Simulation summary

## ScInN₂ [R-3m]
MACE-MPA-0 (machine-learned potential) results
Voigt–Reuss–Hill shear modulus: 93.91 GPa
Young's modulus E in the Hill approximation: 235.2 GPa
elastic constant C11: 338.1 GPa
elastic constant C12: 111.2 GPa
elastic constant C13: 72.21 GPa
elastic constant C33: 257.4 GPa

## tetragonal rutile SnO₂
PET-OMAD-S (machine-learned potential) results
Voigt–Reuss–Hill shear modulus: 61.71 GPa
Young's modulus E in the Hill approximation: 166.4 GPa
elastic constant C11: 194.2 GPa
elastic constant C12: 178.5 GPa
elastic constant C13: 136.5 GPa
elastic constant C33: 387.4 GPa
measured: shear modulus = 101 GPa (single crystal, Voigt-Reuss-Hill average of ultrasonic elastic constants), Young's modulus = 263 GPa (298 K), C11 = 261.7 GPa (cassiterite (rutile structure), 298 K), C12 = 177.2 GPa (single crystal), C13 = 155.5 GPa (cassiterite (rutile structure), 298 K), C33 = 449.6 GPa (single crystal)

## zinc blende SiC, +1% biaxial strain in the (110) plane
GW (G0W0@PBEsol) results
calculated VBM–CBM gap: 2.1 eV
measured: unstrained SiC (3C, F-43m): band gap = 2.36 eV (300 K)

## TiRuAgCu [I-4m2]
GGA-PBEsol results
ΔH_f: -0.1 eV atom⁻¹